Calculated properties

When B1 magnesium sulfide ((001)-plane biaxial strain: -1%) is calculated with RPBE, the m$_h$* (harmonic average over directions) is 0.514 mₑ, the energy relative to the unstrained structure is 1.758 meV/atom and the mean in-plane stress σ$_∥$ (positive = tensile) is -1.524 GPa. When delafossite copper aluminum oxide (R-3m) ((0001)-plane biaxial strain: +1%) is calculated with PET-OMAD-S (machine-learned potential) (remark: without LO-TO splitting), the maximum zone-center phonon frequency (no LO-TO splitting) is 740 cm^-1. Experimentally, unstrained CuAlO2 (rhombohedral delafossite, R-3m) has a highest zone-centre phonon of 767.2 cm⁻¹ (Raman spectroscopy).